Simulation summary

formula & symmetry & system & theory & remark & volume [Å³ per atom] & lab value \\
\hline
InCoIrSc & I-4m2, tetragonal & - & r²SCAN+rVV10 & - & 15.6 & - \\
BiKO2 & C2/c, monoclinic & - & r2SCAN & - & 19.1 & volume 18.92 Å³/atom (diffraction) \\
Ba2OPo & P4/nmm, tetragonal & - & LDA & - & 30.8 & - \\
HfGeO4 & I41/a, tetragonal & uniaxial [100] strain of +2.4% & PBEsol & - & 10.4 & unstrained HfGeO4 (I41/a): volume 10.34 Å³/atom (diffraction) \\
Hg7Se6Te & R3m, rhombohedral & 0.5 GPa & Stillinger-Weber (force field) & - & 28.6 & - \\
Ti2SiGe & Cmmm & - & r2SCAN & - & 15.2 & - \\
B1 ScS & - & - & PET-OMAD-S (machine-learned potential) & - & 17.0 & volume 17.23 Å³/atom (diffraction) \\
Al5In2Sb4As3 & R3m, rhombohedral & 1 GPa & N12 & - & 27.0 & - \\
CdK2GeSe4 & I-4, tetragonal & - & HSE06 & - & 31.4 & - \\
AgTeF6 & Fm-3m, cubic & under biaxial strain of +0.8% in the (111) plane & PBEsol & - & 19.7 & - \\
Cu3Cr & Fm-3m, cubic & - & vdW-DF-cx & not the ground state & 12.1 & - \\
Nb5MoC3N3 & P3m1 & - & r2SCAN & - & 10.8 & - \\
In2AuAg & P-3m1, trigonal & - & OFR2 & - & 22.1 & - \\
Bi2Sr3 & R-3, rhombohedral & - & PBEsol & - & 38.9 & - \\
chalcopyrite CdGeAs2 & - & uniaxial [110] strain of +1.5% & HSE06 & - & 25.5 & - \\
1T-TiTe2 & P-3m1, trigonal & uniaxial [1-100] strain of +0.5% & SCAN+rVV10 & - & 27.3 & unstrained TiTe2 (P-3m1): volume 26.76 Å³/atom (diffraction) \\